Calculated properties

We ran PET-OMAD-S+D3(BJ) (machine-learned potential) on KSrP [P4/nmm, No. 129] (remark: without LO-TO splitting) and found that its highest phonon wavenumber at q = 0 (without LO–TO splitting) is 231 cm^-1.
When WSnO4 [P213, No. 198] is calculated with HSE06, the calculated bandgap is 4.58 eV. When it is measured, the band gap is 2.7 eV (β (cubic), direct, approximate).
When Nb2MoReSe8 [P3m1, No. 156] ((0001) plane strained biaxially by -1%) is calculated with r2SCAN+rVV10, the density of states N(E) averaged over approximately EF ± 0.4 eV is 0.517 states/eV per atom, the E(ε) − E(0) is 2.993 meV per atom and the avg. in-plane stress (+ = tension) is -2.157 GPa.
We ran HSE06+D3(BJ) on C18H12N4 [P-1, No. 2] (at 1.5 GPa) and found that its calculated minimum direct band gap is 2.017 eV.
We ran EAM (force field) on Fe2Pt2PdNi [P4mm] and found that its elastic stiffness constant C44 is 87.39 GPa, its VRH Poisson's ratio is 0.369, its longitudinal sound speed in the polycrystalline material is 4.292 km s⁻¹, its polycrystalline transverse sound velocity is 1.957 km s⁻¹ and its Debye characteristic temperature from elastic data is 280.0 K.
We ran rev-vdW-DF2 on MgCdGe2O4 [Pmm2] and found that its average volume per atom is 14.8 Å³/atom.
When SrAuAg [C2/m, No. 12] is calculated with OFR2, the density of states N(E) averaged over approximately EF ± 0.2 eV is 0.322 states/eV per atom.
When brookite TiO2 [Pbca, No. 61] ((001) plane strained biaxially by -1.5%) is calculated with r2SCAN, the unit cell dimension a is 5.073 Å, the b is 9.057 Å, the length of lattice vector c is 5.540 Å, the theoretical density is 4.168 g/cm3, the mean nearest-neighbour (NN) spacing is 1.878 Å and the minimum first-shell distance around Ti is 1.865 Å. Experimentally, TiO2 (Pbca) has a = 5.145, b = 9.184, c = 5.447 Å (diffraction, on the paper's own axes). Experimentally, unstrained TiO2 (brookite, Pbca) has a density of 4.1 g/cm³ (specific gravity).
When Pt2PbSn [Fdd2, No. 43] is calculated with r2SCAN, the E_f is -0.46 eV per atom.
When Sr3ZnS4 [P4/mmm, No. 123] is calculated with PET-OMat-S+D3(BJ) (machine-learned potential), the elastic stiffness constant C44 is 23.63 GPa, the VRH Poisson's ratio is 0.252, the longitudinal sound speed in the polycrystalline material is 5.018 km s⁻¹, the polycrystalline transverse sound velocity is 2.891 km s⁻¹ and the Debye characteristic temperature from elastic data is 328.4 K.
When FePd8Cu2 [C2/m, No. 12] is calculated with MACE-MPA-0 (machine-learned potential), the average volume per atom is 14.6 Å³/atom.
We ran WC on wurtzite CdTe and found that its elastic stiffness constant C33 is 72.11 GPa, its elastic stiffness constant C44 is 11.65 GPa, its VRH Poisson's ratio is 0.351, its longitudinal sound speed in the polycrystalline material is 3.211 km s⁻¹, its polycrystalline transverse sound velocity is 1.538 km s⁻¹ and its Debye characteristic temperature from elastic data is 159.1 K. Experimentally, CdTe (F-43m) has a Poisson's ratio of 0.4 and a Debye temperature of 162 K. Experimentally, CdTe (zincblende, F-43m) has a longitudinal speed of sound of 3.35 km/s and a transverse speed of sound of 1.7 km/s (300 K).